Computed values

Compound & Space group & System & Method & Remark & Theoretical band gap [eV] & measured \\
\hline
Sc2S3 & P-3m1 & sheet, 3 layers & evGW0@r2SCAN & - & 3.6 & bulk Sc2S3 (Fddd): band gap = 2.8 eV \\
Ni$_{2}$NbTe$_{2}$Se & P2$_{1}$/m & two-dimensional crystal, 1 layer thick & LDA & - & 0.0 & - \\
Mg2Pt5P2 & P4/mmm & - & HSE06 & - & 0.0 & - \\
Ga$_{2}$Au$_{8}$Sb(110) surface & C2/m & 3.7-Å-thick slab & HSE06 & - & 0.0 & - \\
Pd$_{12}$Hf$_{2}$TiSc & I4/mmm & - & mBEEF & - & 0.0 & - \\
Sn$_{2}$Ta(100) surface & Fddd & 4.2-Å-thick slab & r²SCAN & - & 0.0 & - \\
BeCuGaSe3 & Cm & (010) surface, 5.7 Å film & HSE06 & - & 1.9 & - \\
Fe5As & Cmmm & - & PBEsol+DMFT & - & 0.0 & - \\
Sr2CaO3 & P-3m1 & (10-10) surface, 12.3 Å film & r2SCAN+D4 & - & 1.4 & - \\
PuB$_{2}$C & R-3m & - & HSE06 & - & 0.0 & band gap = 0 eV (a metal, no gap) \\
AuPd$_{5}$V$_{2}$ & I4/mmm & - & HSE06 & not the ground state & 0.0 & - \\
ZrNaRb$_{2}$OF$_{5}$ & I4mm & - & HSE06 & - & 6.9 & - \\
Sr2Au2Bi & Cmmm & (110) surface, 13.5 Å film & HSE06 & - & 0.0 & - \\
Au$_{2}$Ca$_{2}$AsSb(11-20) surface & P3m1 & 4.5-Å-thick slab & HSE06 & - & 1.1 & - \\
ZrSe$_{2}$ & R-3m & two-dimensional crystal, 1 layer thick & HSE06+D3 & - & 1.2 & ZrSe2 (P-3m1): band gap = 1.1 eV (film, doped, 1 layer, 300 K, ARPES) \\
InZr$_{6}$C(11-20) surface & R-3 & 4.3-Å-thick slab & HSE06 & - & 0.0 & - \\